Nb3AlC (Pm-3m); N12; average DOS within approximately ±0.2 eV of the Fermi level: 1.320 states/eV per atom; modulus of rigidity (Hill average): 40.31 GPa; Hill-averaged Young's modulus: 112.4 GPa; stiffness matrix element C11: 226.5 GPa; stiffness matrix element C12: 153.2 GPa; stiffness matrix element C44: 42.93 GPa
Ta5W (P-3m1); EAM (force field) (remark: without LO-TO splitting); top zone-centre optical mode: 164 cm-1
Cd2HgZnSe4 (Cm); LDA (remark: doubtful: it includes the strain energy of another functional's geometry); enthalpy of formation: -0.44 eV atom⁻¹
AgBiO2 (R-3m); r2SCAN; calculated VBM–CBM gap: 1.15 eV
Ga4BAs5 (I-4m2), +2% axial strain in the [100] direction; r2SCAN (remark: without LO-TO splitting); top zone-centre optical mode: 570 cm-1
delafossite CuTaN2 (R-3m), on the lattice of NaTaN2; rSCAN (remark: doubtful); electron effective mass: 0.84 m0
CsK2Rb2F5 (C2/m); PBEsol+D3(BJ); average volume per atom: 20.2 Å³ per atom
Bi4O7 (P-1), under biaxial strain of -3% in the (100) plane; SevenNet-l3i5 (machine-learned potential); average volume per atom: 15.4 Å³ per atom; vs lab value: unstrained Bi4O7 (P-1): volume 15.47 Å³/atom (diffraction)
AuAg (Pmmn); AM05; average volume per atom: 16.8 Å³ per atom
K2SbO3F (I4mm); r2SCAN; a: 3.933 angstrom; lattice parameter c: 13.57 angstrom; mass density: 4.223 g cm⁻³; nearest-neighbor distance averaged over all atoms: 2.174 angstrom
AlN (Fm-3m); PBEsol; orientation-averaged phonon thermal conductivity at room temperature: 76.48 W/(m·K); mean κ_lat of the monoisotopic crystal at room temperature: 76.55 W/(m·K); vs lab value: AlN (P63mc): thermal conductivity 180 W/(m K) (substrate ceramic)
manganese(II) metasilicate (MnSiO3) (Pmma), constrained to the CuSiO3 lattice; PBEsol+SOC; magnetization M: 1.00 μ_B/atom
gallium mononitride (GaN) (R3m), constrained to the AlN lattice; PBE0+SOC; calculated minimum direct band gap: 4.424 eV; vs lab value: unstrained GaN (P63mc): band gap 3.5 eV (bulk)
SrSF6 (C2/m); SG4 (remark: doubtful); harmonic average of the effective mass of holes over crystal directions: 1.672 m0
NbPd2Cu (P4/mmm); MGGAC; average DOS within approximately ±0.2 eV of the Fermi level: 1.775 states/eV per atom; average v_F: 2.098 10⁵ m/s
In3Ga2Al2P7 (I-4m2); PET-OMAD-S (machine-learned potential); stiffness matrix element C44: 46.53 GPa; polycrystalline Poisson's ratio ν (Hill average): 0.289; theoretical Vickers hardness (H_v, empirical model): 5.452 GPa; v_L (polycrystal): 5.512 km/s; transverse acoustic velocity v_T in polycrystalline form: 3.004 km/s; θ_D^el: 354.0 K